DFT results

When AlBiFe2O6 (space group R3) (on the lattice of TiBiFe2O6) is calculated with DFT (LDA), the net magnetic moment is 0.0 μB/atom.
We ran DFT-PBE on Ga4In3P7 (space group R3m) and found that its mean electron effective mass is 0.10 m_e.
We ran PBE+U on CoMg3Sr4F16 (space group Cm) and found that its volume is 14 Å³/atom.
When LaRu3Pb2 (space group P6/mmm) is calculated with SevenNet-l3i5 (machine-learned potential), the elastic constant C44 is 34.49 GPa.
We ran rev-vdW-DF2 on ScGe2SbTe5 (space group P3m1) (+3.6% uniaxial strain along [11-20], other dimensions held) and found that its energy relative to the unstrained cell is 8.771 meV/atom and its uniaxial stress, positive in tension is 2.616 GPa.
We ran DFT-PBEsol on IrSr3LiO6 (space group R-3c) ((0001) biaxial strain, ε = +0.5%) and found that its strain normal to the (0001) plane is -0.317 %.
We ran r2SCAN+rVV10 on t-tellurium (uniaxial strain ∥ [0001]: +2.4%) (remark: doubtful: the gap is so narrow that the bands may be crossed or inverted) and found that its theoretical band gap is 0.1 eV. Experimentally, unstrained Te (P3221) has a band gap of 0.33 eV.
We ran PET-MAD-S 1.6+D3(BJ) (machine-learned potential) on cubic cesium tin chloride and found that its shear modulus (Hill average) is 10.44 GPa, its Young's modulus (Hill average) is 27.57 GPa, its elastic constant C11 is 55.44 GPa, its elastic constant C12 is 10.62 GPa, its elastic constant C44 is 5.91 GPa and its Poisson's ratio (Hill average) is 0.320.